DFT results

| Formula | Space group | Case | Theory | Result | observed |
|---|---|---|---|---|---|
| PuSF | P4/nmm, tetragonal | - | DFT (r2SCAN) | μ_0M_s 1.10 T; spin polarization at the Fermi level 100 % | - |
| Y8GeAs4S3 | R-3m, rhombohedral | - | DFT (r2SCAN) | dip position in the reflection spectrum 570 nm; reflectivity at the dip wavelength 27 % | - |
| C12H8O2N4 | C2/m, monoclinic | - | r2SCAN+rVV10 | average volume per atom 9.3 Å^3/atom | volume = 9.90 Å³/atom (173 K, diffraction) |
| cesium aluminum sulfide Cs4Al2S5 | P-1, triclinic | - | r2SCAN+rVV10 shifted to the HSE06 gap | optical absorption edge at 1 μm⁻¹ (direct transitions only) 4.27 eV; calculated offset of the absorption onset above the band gap 0.17 eV; optical absorption edge at 10 μm⁻¹ (direct transitions only) 4.93 eV; direct contribution to the absorption coefficient at 589 nm 0.00 per μm; η_max of an ideal 0.5 μm thick solar cell (direct transitions only) 0.0 % | - |
| gamma-cesium lead triiodide | - | - | r2SCAN+rVV10 | average Bader volume per Cs atom 40.8 Å³; average Bader volume per Pb atom 26.5 Å³; average Bader volume per I atom 54.0 Å³ | - |
| Sr2N2I | C2/c, monoclinic | - | DFT (r2SCAN) | formation enthalpy -1.11 eV/atom | - |
| Au7Sn5 | P-1 | - | DFT (r2SCAN) | electronic density of states N(EF) with SO coupling 0.37 per eV per atom | - |
| scandium tungsten ruthenium silicide Sc2WRu5Si2 | P4/mbm, tetragonal | Ru-99 Moessbauer spectrometry | DFT (r2SCAN) | site-averaged isomer shift δIS (rel. to Ru metal) -0.23 mm/s | - |